Simulation summary

Crystal	Symmetry	Case	Method	Remark	Mean atomic volume [Å3/atom]	observed
BaSrCaPbSe4	P1	-	r2SCAN meta-GGA	-	30.9	-
BaCu2P2	I4/mmm	+3.6% biaxial strain in the (100) plane	r2SCAN meta-GGA	-	20.3	-
CaPdO3	P63/mmc, #194	-	HSE06 hybrid DFT	-	12.7	-
wurtzite aluminium phosphide	-	(0001) in-plane biaxial strain of -0.75%	DFT-LDA	-	19.9	-
Cu4O3	I41/amd	-0.75% uniaxial strain along [100]	DFT (PBEsol)	doubtful	11.7	unstrained Cu4O3 (I41/amd): volume = 12.09 Å³/atom (diffraction)
TiNbMo5	Fmm2	-	MACE-MPA-0 (machine-learned potential)	-	16.2	-
TiNbNi2Cu	Ama2	-	MACE-MPA-0 (machine-learned potential)	-	14.0	-
Y3Ni2Ag3	P-62m, #189	(0001) in-plane biaxial strain of -2%	r2SCAN meta-GGA	-	20.0	-
C2H5AsO2	P1, #1	under an applied pressure of 4 GPa	DFT-LDA	-	8.3	-
Sr2Mg5Si3	P4mm, #99	-	BEEF-vdW	-	24.1	-
IrSn	Pm-3m, #221	-	r2SCAN meta-GGA	-	17.4	IrSn (P63/mmc): volume = 19.05 Å³/atom (diffraction)
ordered Bi2Te2Se0.5S0.5	P2/m, #10	-0.75% [010] uniaxial strain	HSE06+D3	-	32.0	-
V3W2	R-3m, #166	-	BEEF-vdW	-	14.5	-
Ir2CoNiAl4	P4mm	-	DFT (PBEsol)	-	12.5	-
Mg2PtAl	P63/mmc, #194	-	HISS	-	17.6	-
ordered Ga0.875Al0.125As0.25Sb0.75	Pm, #6	(001) in-plane biaxial strain of +1.6%	DFT-LDA	-	26.9	-